Calculated properties

Ca2Pb3O8 (space group C2/m, monoclinic) by SevenNet-l3i5 (machine-learned potential) (remark: without LO-TO splitting) => highest phonon wavenumber at q = 0 (without LO–TO splitting) 515 cm^-1
Fe3Co3Ni2 (space group Immm, orthorhombic) by DFT (r2SCAN) (remark: without LO-TO splitting) => highest phonon wavenumber at q = 0 (without LO–TO splitting) 316 cm^-1
Eu2PtCuAl4 (space group Amm2, orthorhombic) by DFT (r2SCAN) (remark: without LO-TO splitting) => highest phonon wavenumber at q = 0 (without LO–TO splitting) 341 cm^-1
wurtzite cadmium sulfide (space group P63mc, hexagonal), started as wurtzite by DFT-PBEsol (remark: without LO-TO splitting) => highest phonon wavenumber at q = 0 (without LO–TO splitting) 296 cm^-1; vs experiment: CdS (F-43m): highest zone-centre phonon 246 cm⁻¹ (film, 4.1 nm, 100 K, in situ resonant Raman)
Ir2NiSn (space group P4/mmm, tetragonal) by DFT (LDA) (remark: without LO-TO splitting) => highest phonon wavenumber at q = 0 (without LO–TO splitting) 228 cm^-1
Fe7Mn (space group Cmmm, orthorhombic) by MACE-MPA-0 (machine-learned potential) (remark: without LO-TO splitting) => highest phonon wavenumber at q = 0 (without LO–TO splitting) 244 cm^-1
InGa6Sb3As4 (space group R3m, rhombohedral) by SevenNet-l3i5 (machine-learned potential) (remark: without LO-TO splitting) => highest phonon wavenumber at q = 0 (without LO–TO splitting) 226 cm^-1
Tl3MnCl5 (space group I4/mcm, tetragonal) by HISS (remark: without LO-TO splitting) => highest phonon wavenumber at q = 0 (without LO–TO splitting) 296 cm^-1